Simulation summary

We ran GGA-PBEsol on Bi2PdPtLa2 (R3m) and found that its volume is 26.8 Å³ per atom. When CaCrF4 (I4/mcm) (spins alternating (101) planes) is calculated with GGA-PBEsol, the volume is 12.8 Å³ per atom. When Nb2W2S7Se (Pm) is calculated with PBE+D3(BJ), the volume is 18.3 Å³ per atom. When InGaN2 (Pmn21) (+1% uniaxial strain along [010]) is calculated with MACE-MPA-0 (machine-learned potential), the volume is 13.8 Å³ per atom. When ordered Hg0.5Zn0.5Te (R3m) (+2% (0001) biaxial strain) is calculated with Stillinger-Weber (force field), the volume is 31.5 Å³ per atom. We ran GGA-PBEsol on HfZrSe4 (I-4m2) and found that its volume is 25.3 Å³ per atom. When PaN (P63/mmc) is calculated with rev-vdW-DF2, the volume is 15.2 Å³ per atom. We ran PET-OMat-S (machine-learned potential) on Hf2Dy2O7 pyrochlore (uniaxial strain ε = +0.5% along [110]) and found that its volume is 13.2 Å³ per atom. When ScRuNi2O6 (R3) is calculated with GGA-PBE (remark: not the ground state), the volume is 10.5 Å³ per atom. We ran PET-OMAD-S (machine-learned potential) on Zn2STe (R3m) and found that its volume is 23.5 Å³ per atom. We ran WC on Nb3Ba2KO9 (P-3m1) and found that its volume is 13.4 Å³ per atom. When WMo3S5Se3 (P3m1) is calculated with MACE-MPA-0+D3(BJ) (machine-learned potential), the volume is 18.6 Å³ per atom. When Nb2MgBa3O9 (P-3m1) (uniaxial strain ε = -2.4% along [0001]) is calculated with GGA-PBEsol, the volume is 13.3 Å³ per atom. Experimentally, unstrained Nb2MgBa3O9 (P-3m1) has a volume of 13.64 Å³/atom (diffraction). We ran GGA-PBE on YFeAsS (P4/nmm) (antiferromagnetic order between adjacent (001) planes) and found that its volume is 19.8 Å³ per atom. When InAg (P3m1) is calculated with GGA-PBEsol, the volume is 20.2 Å³ per atom. When GaSc2Y3N6 (P2/m) is calculated with GGA-PBEsol, the volume is 12.7 Å³ per atom. We ran rigid-ion Morse (force field) on ordered Mg0.5Zn0.5O (Cm) and found that its volume is 11.8 Å³ per atom. We ran GFN1-xTB (tight binding) on In2GaBN4 (Cm) (P = 2 GPa) and found that its volume is 12.8 Å³ per atom. When InGaAsSb (Pm) is calculated with GGA-PBEsol, the volume is 28.4 Å³ per atom. We ran r²SCAN on HfSiO4 (R-3m) and found that its volume is 9.2 Å³ per atom. Experimentally, HfSiO4 (I41/amd) has a volume of 10.73 Å³/atom (diffraction). We ran SevenNet-l3i5 (machine-learned potential) on PdTiSi2 (Pmc2_1) (uniaxial strain ε = -1.2% along [001]) (remark: doubtful: it relaxed to a cell whose proportions differ from the given one's by over 8%) and found that its volume is 14.9 Å³ per atom. We ran SevenNet-0+D3(BJ) (machine-learned potential) on CdCs2Te2O6 (R-3m) and found that its volume is 20.2 Å³ per atom. We ran revPBE on ScVMo2 (P2/m) (+3% biaxial strain in the (010) plane) and found that its volume is 17.0 Å³ per atom. We ran MS2 on B2 MgAu and found that its volume is 17.3 Å³ per atom. Experiment gives it a volume of 17.48 Å³/atom (diffraction). When SnHfPb2O6 (P4/mmm) is calculated with LDA, the volume is 13.3 Å³ per atom. We ran LDA on rutile MgF2 (P4_2/mnm) (+3% (001) biaxial strain) and found that its volume is 10.9 Å³ per atom. Experimentally, unstrained MgF2 (P42/mnm) has a volume of 10.88 Å³/atom (diffraction). When Fe3N4 (Fd-3m) is calculated with GGA-PBEsol, the volume is 8.8 Å³ per atom. We ran MACE-MPA-0 (machine-learned potential) on AlGaScN3 (P3m1) and found that its volume is 9.9 Å³ per atom. When GeTiO4 (Cmmm) is calculated with GGA-PBE, the volume is 10.3 Å³ per atom. We ran GGA-PBE on GaCu2Ag3Pd2 (Pmmm) and found that its volume is 15.3 Å³ per atom. We ran MACE-MPA-0 (machine-learned potential) on NiPt7Ge3Si5 (Pm) (-2.4% (001) biaxial strain) and found that its volume is 15.1 Å³ per atom. When WMoSe3Te (P3m1) is calculated with PET-OMAD-S+D3(BJ) (machine-learned potential), the volume is 19.7 Å³ per atom.